Task: estimate the r2SCAN+rVV10 result for La2SiO4I2 [No. 2].
Answer: volume 22 Å³ per atom

Q: What does r2SCAN+rVV10 give for CsHgPuS3 [No. 63]?
A: The volume is 29 Å³ per atom.

Q: What does r2SCAN give for Pd9PtIn2 [No. 123]?
A: The volume is 16 Å³ per atom.

Task: estimate the r2SCAN result for SrPdAgGe2 [No. 119].
Answer: volume 21 Å³ per atom

Task: estimate the r2SCAN+rVV10 result for C6H11O5N [No. 1].
Answer: volume 8 Å³ per atom
Measurements on it find a volume of 8.15 Å³/atom (150 K, diffraction).

Task: estimate the r2SCAN+rVV10 result for MnSe5 [No. 10].
Answer: volume 23 Å³ per atom

Q: What does r2SCAN+rVV10 give for CsLaSiS4 [No. 11]?
A: The volume is 28 Å³ per atom.

Task: estimate the r2SCAN result for Ca3Zn6Sn5 [No. 59].
Answer: volume 23 Å³ per atom

Task: estimate the r2SCAN+rVV10 result for Ag3ThI2Br6 [No. 12].
Answer: volume 31 Å³ per atom

Task: estimate the r2SCAN+rVV10 result for BeBr2·H2O [No. 36].
Answer: volume 17 Å³ per atom

Q: What does r2SCAN give for Ni5Ge [Cmmm]?
A: The volume is 11 Å³ per atom.

Q: What does r2SCAN+rVV10 give for BaAc2Pu3Te6 [No. 12]?
A: The volume is 35 Å³ per atom.

Q: What does r2SCAN+rVV10 give for LiIn2NpCl6 [No. 12]?
A: The volume is 27 Å³ per atom.

Task: estimate the r2SCAN result for Sr2YSnO6 [No. 14].
Answer: volume 15 Å³ per atom

Task: estimate the r2SCAN+U+rVV10 result for CoNpI6 [No. 12].
Answer: volume 39 Å³ per atom

Task: estimate the r2SCAN result for Mg3Ga8Al3 [Immm].
Answer: volume 18 Å³ per atom

Q: What does r2SCAN+rVV10 give for K6ZnBi5 [No. 59]?
A: The volume is 40 Å³ per atom.

Q: What does r2SCAN give for La6PdAl2 [No. 189]?
A: The volume is 30 Å³ per atom.

Task: estimate the r2SCAN+rVV10 result for CsLi2BrCl2 [No. 63].
Answer: volume 27 Å³ per atom

Q: What does r2SCAN give for Ta6Ru5Rh [C2/m]?
A: The volume is 16 Å³ per atom.

Q: What does r2SCAN give for CuZnRhF6 [No. 102]?
A: The volume is 12 Å³ per atom.

Task: estimate the r2SCAN+U result for NdCu3Ru4O12 [No. 204].
Answer: volume 10 Å³ per atom
When it is measured, the volume is 10.36 Å³/atom (diffraction).

Task: estimate the r2SCAN result for K3MnCr2Se6 [No. 12].
Answer: volume 24 Å³ per atom

Q: What does r2SCAN+rVV10 give for TlIn2GaSe4 [I222]?
A: The volume is 27 Å³ per atom.